{"compound": "triclinic Rb4CoO3", "space_group": "P-1", "method": "PBE+U", "lattice constant a [Å]": 6.904, "unit cell dimension b [Å]": 6.989, "c-axis lattice parameter [Å]": 9.505}
{"compound": "Bi2Se2Te", "system": "2D slab", "method": "CHGNet 0.3.0 (machine-learned potential)", "lowest ω_opt(Γ) (< 0 if imaginary) [1/cm]": 11.34}
{"compound": "tetragonal ordered BaZr0.5Ti0.5O3", "space_group": "P4/mmm", "system": "+2.4% (001) biaxial strain", "method": "rigid-ion Morse (force field)", "mean atomic volume [A^3/atom]": 14.2}
{"compound": "trigonal HfSSe", "space_group": "P3m1", "system": "-1% (0001) biaxial strain", "method": "GW (G₀W₀@PBE)", "calculated Eg [eV]": 1.10}
{"compound": "cubic barium titanate", "space_group": "Pm-3m", "system": "under uniaxial strain of +2% in the [001] direction", "method": "rigid-ion Morse (force field)", "energy relative to the unstrained structure [meV/atom]": 1.989, "uniaxial stress (tension positive) [GPa]": 2.445}
{"compound": "orthorhombic FeIr2Sn3", "space_group": "Cmmm", "system": "in the FeCo2Sn3 lattice", "method": "DFT (LDA)", "density of electronic states g(E) within roughly 0.2 eV on either side of the Fermi level [states/eV per atom]": 0.869, "DOS spin polarization near EF [%]": -65.55, "maximum local spin moment [Bohr magnetons]": 1.175}
{"compound": "LiPbTiH6", "space_group": "F-43m", "system": "-1% biaxial strain in the (001) plane", "method": "DFT (PBE)", "remark": "doubtful", "DOS spin polarization near EF [%]": 56.95}
{"compound": "L10 NiZn", "space_group": "P4/mmm", "system": "+3% biaxial strain in the (001) plane", "method": "DFT (PBE)", "lowest ω_opt(Γ) (< 0 if imaginary) [1/cm]": 215.8}
{"compound": "As3Sb", "space_group": "Pm", "method": "DFT (PBEsol)", "B0 [GPa]": 52}
{"compound": "cubic ordered Sn0.5Si0.5O2", "space_group": "F-43m", "method": "DFT (PBE)", "remark": "without LO-TO splitting", "highest optical phonon frequency at Γ [1/cm]": 1061}
{"compound": "rhombohedral ordered Zr0.8Ti0.2N", "space_group": "R-3m", "method": "RPBE", "density of electronic states g(E) within roughly 0.2 eV on either side of the Fermi level [states/eV per atom]": 0.344}
{"compound": "Hg2SSe", "space_group": "P-4m2", "system": "+1% biaxial strain in the (001) plane, other dimensions held", "method": "PBEsol0", "calculated Eg [eV]": 0.59}
{"compound": "R8 germanium", "space_group": "R-3", "method": "AM05", "density of electronic states g(E) within roughly 0.2 eV on either side of the Fermi level [states/eV per atom]": 0.123}
{"compound": "TiSi", "space_group": "Cmmm", "system": "+1% biaxial strain in the (010) plane, other dimensions held", "method": "MACE-MPA-0 (machine-learned potential)", "energy relative to the unstrained structure [meV/atom]": 3.292, "half-trace of the in-plane stress tensor (compression negative) [GPa]": 3.507}
{"compound": "β-GaSe", "space_group": "P63/mmc", "method": "DFT (LDA)", "lowest ω_opt(Γ) (< 0 if imaginary) [1/cm]": 11.71}
{"compound": "Si7C4Ge3", "space_group": "R3m", "method": "DFT (PBEsol)", "remark": "doubtful: it includes the strain energy of another functional's geometry", "formation enthalpy [eV per atom]": 0.30}
{"compound": "monoclinic Al2B3N3P2", "space_group": "Cm", "method": "DFT (PBE)", "calculated Eg [eV]": 0.73}
{"compound": "trigonal ZrVS3Se", "space_group": "P3m1", "method": "DFT (LDA)", "total magnetic moment per atom [μB/atom]": 0.16}
{"compound": "Zn2SSe", "space_group": "P-4m2", "system": "+1% biaxial strain in the (001) plane", "method": "Stillinger-Weber (force field)", "energy relative to the unstrained structure [meV/atom]": 1.337, "half-trace of the in-plane stress tensor (compression negative) [GPa]": 0.995}
{"compound": "orthorhombic NbW2IrO8", "space_group": "Cmmm", "method": "DFT (r2SCAN)", "remark": "doubtful: it includes the strain energy of another functional's geometry", "formation enthalpy [eV per atom]": -1.94}
{"compound": "cubic silver", "space_group": "Fm-3m", "method": "DFT (PBEsol)", "B0 [GPa]": 119, "experimental value": "bulk modulus 103 GPa (fcc, isothermal)"}
{"compound": "ZrVSe2Te2", "system": "2D slab", "method": "DFT (LDA)", "density of electronic states g(E) within roughly 0.2 eV on either side of the Fermi level [states/eV per atom]": 0.680, "DOS spin polarization near EF [%]": 30.44}
{"compound": "orthorhombic iron telluride", "space_group": "Cmme", "system": "biaxially strained by +2.4% in the (001) plane, cell otherwise fixed", "method": "rev-vdW-DF2", "total magnetic moment per atom [μB/atom]": 0.00}
{"compound": "orthorhombic Y3ReB7", "space_group": "Cmcm", "system": "-2.4% (001) biaxial strain", "method": "DFT (PBEsol)", "lattice constant a [Å]": 3.417, "unit cell dimension b [Å]": 15.31, "c-axis lattice parameter [Å]": 9.416, "density [g/cm3]": 7.127, "mean nearest-neighbour distance [Å]": 2.056, "shortest B–X distance (X in the first shell) [Å]": 1.775, "experimental value": "Y3ReB7 (Cmcm): a = 3.537, b = 15.859, c = 9.396 Å (diffraction, on the paper's own axes)"}
{"compound": "nitratine (sodium nitrate)", "system": "+2.4% (0001) biaxial strain", "method": "DFT (PBEsol)", "lattice constant a [Å]": 5.236, "c-axis lattice parameter [Å]": 16.01, "density [g/cm3]": 2.228, "mean nearest-neighbour distance [Å]": 1.496, "shortest O–X distance (X in the first shell) [Å]": 1.262, "first-shell O bond distance (max.) [Å]": 1.262, "experimental value": "unstrained NaNO3 (R-3c): a = 5.07, c = 16.822 Å; unstrained NaNO3 (soda niter, R-3c): density 2.27 g/cm³"}
{"compound": "MoNbTe4", "space_group": "P-6m2", "method": "TPSS", "remark": "doubtful: it includes the strain energy of another functional's geometry", "formation enthalpy [eV per atom]": -0.34}
{"compound": "tungsten disulfide", "system": "2D slab, uniaxially strained in-plane by +2%, normal to a shortest lattice vector, remaining dimensions unchanged", "method": "DFT (PBE)", "ionization potential [eV]": 5.66}
{"compound": "rhombohedral LaPb2TaO6", "space_group": "R-3", "method": "DFT (PBEsol)", "remark": "doubtful", "hole effective mass mh* harmonically averaged over directions [m_e]": 0.762}
{"compound": "orthorhombic BaPbZr2O6", "space_group": "Amm2", "method": "PBE0@PBE", "calculated Eg [eV]": 5.89}
{"compound": "YAu2Tl", "space_group": "Fm-3m", "method": "MACE-MPA-0 (machine-learned potential)", "mean atomic volume [A^3/atom]": 22.5}
{"compound": "tetragonal ordered Cd0.5Zn0.5S", "space_group": "P-4m2", "system": "under an applied pressure of 4.5 GPa", "method": "DFT (r2SCAN)", "electron band mass [m_e]": 0.18}
{"compound": "TaVS5", "space_group": "I4mm", "method": "DFT (LDA)", "remark": "without LO-TO splitting", "highest optical phonon frequency at Γ [1/cm]": 539}